Simulation summary

Within r2SCAN+rVV10, Y2SeS2 in Pnma, no. 62 is found to have an atomic volume of 22.4 Å3/atom. Within LAK, SrCaSi in Pnma, no. 62 is found to have an atomic volume of 30.3 Å3/atom. In the lab, it shows a volume of 30.63 Å³/atom (diffraction). Within r2SCANh, ScInS2 in P6_3/mmc, no. 194 is found to have an atomic volume of 22.5 Å3/atom. Within r2SCAN+rVV10, Nb2CuSi2 in P4/mbm is found to have an atomic volume of 14.6 Å3/atom. Within r2SCAN+rVV10, HgCd4S5 in I-4 is found to have an atomic volume of 25.1 Å3/atom. Within r2SCAN, Mn2ZnN in Cmcm, no. 63 is found to have an atomic volume of 11.7 Å3/atom. Within r2SCAN+rVV10, Ag3SbTe3 in Pnma is found to have an atomic volume of 28.5 Å3/atom. Within r2SCAN+rVV10, chalcopyrite CdSiAs2 is found to have an atomic volume of 23.7 Å3/atom.